strontium aluminate in C2, monoclinic, (010) in-plane biaxial strain of +1.5% by PBEsol (remark: without LO-TO splitting) => highest-frequency Γ mode without LO–TO splitting 888 cm^-1
ordered Sc0.4In0.2Al0.4N in C2/m, monoclinic, (001) in-plane biaxial strain of +2% by r2SCAN => lowest ω_opt(Γ) (< 0 if imaginary) -99.27 cm^-1, average ε∞ 7.124, directionally averaged long-wavelength refractive index 2.669
SrSnF6 in Fm-3m by GLLB-SC => average electron effective mass 0.97 mₑ
W-Pd compound WPd3 in I4/mmm, tetragonal by PET-OMat-S (machine-learned potential) => V/N 15.1 A^3/atom
Zr-Ga-Cd compound ZrGaCd2 in I4/mmm, tetragonal by PET-OMAD-S (machine-learned potential) => lowest ω_opt(Γ) (< 0 if imaginary) 60.31 cm^-1
OSb2Sr4 in I4mm, tetragonal by TASK => hole effective mass mh* harmonically averaged over directions 0.381 mₑ
Ca-Cu-Al-Sn compound Ca3CuAl3Sn2 in P-62m, hexagonal by r2SCAN => ρ(300 K) 35.3 μΩ-cm
β-tellurium trioxide, -1.5% uniaxial strain parallel to [0001] by r2SCAN => cell length a 4.969 angstrom, c 12.87 angstrom, volumetric mass density 6.360 g/cc, mean nearest-neighbor separation 1.911 angstrom, smallest first-neighbour distance of tellurium 1.911 angstrom, maximum first-shell bond length around tellurium 1.911 angstrom [measured: unstrained TeO3 (R-3c): a = 4.896, c = 13.022 Å (diffraction), density 5.07 g/cm³]